{"formula": "CsCl-type MgY", "xc": "LDA", "V/N [Å³ per atom]": 25, "experimental value": "volume 27.20 Å³/atom (diffraction)"}
{"formula": "I2KTl", "sg": "R-3m", "case": "external pressure of 2 GPa", "xc": "vdW-DF-cx", "hole effective mass mh* harmonically averaged over directions [m0]": 0.720}
{"formula": "CoAu3Sn4", "sg": "P-3m1", "xc": "PBEsol", "computed energy band gap [eV]": 0.0}
{"formula": "Ta5Nb3", "sg": "Im-3m", "xc": "PBEsol", "incompressibility [GPa]": 199}
{"formula": "LaO6Rh2", "sg": "P-31m", "case": "(10-10) biaxial strain, ε = -2.4%", "xc": "PBEsol", "V/N [Å³ per atom]": 13}
{"formula": "AgAlScZn", "sg": "F-43m", "xc": "MACE-MPA-0 (machine-learned potential)", "Voigt–Reuss–Hill shear modulus [GPa]": 28.10, "E_Hill [GPa]": 75.88, "C11 [GPa]": 99.87, "C12 [GPa]": 76.75, "C44 [GPa]": 50.16, "ν (Hill average)": 0.350}
{"formula": "Li5PO", "sg": "P4/mmm", "xc": "HSE06", "computed minimum direct band gap [eV]": 2.155, "hole effective mass mh* harmonically averaged over directions [m0]": 0.372}
{"formula": "Al2As3B", "sg": "Imm2", "case": "shear strain of +0.75% between the [001] and [100] directions", "xc": "PBEsol", "ΔE vs. the undeformed cell [meV atom⁻¹]": 0.220, "shear stress σs [GPa]": 0.481}